{"compound": "trigonal BaBe2P2", "space_group": "No. 164", "method": "DFT (r2SCAN)", "volume [Å³ per atom]": 18.9}
{"compound": "tetragonal ScAsO4", "space_group": "No. 88", "method": "DFT (r2SCAN)", "volume [Å³ per atom]": 10.3}
{"compound": "MnPdF6", "space_group": "P21/c", "method": "r2SCAN+U", "volume [Å³ per atom]": 13.0}
{"compound": "orthorhombic UMnC2", "space_group": "No. 62", "method": "DFT-PBE", "volume [Å³ per atom]": 11.4}
{"compound": "tetragonal Ni6Ga2Al5", "space_group": "No. 123", "method": "DFT (r2SCAN)", "volume [Å³ per atom]": 12.4}
{"compound": "tetragonal Nd4O4BrCl3", "space_group": "No. 99", "method": "DFT-PBE", "volume [Å³ per atom]": 19.5}
{"compound": "Hg3S2", "space_group": "C2/m", "method": "HSE06+D3", "volume [Å³ per atom]": 24.0}
{"compound": "orthorhombic Cr2SiO4", "space_group": "No. 70", "lab value": "volume 10.89 Å³/atom (diffraction)", "method": "DFT (r2SCAN)", "volume [Å³ per atom]": 10.9}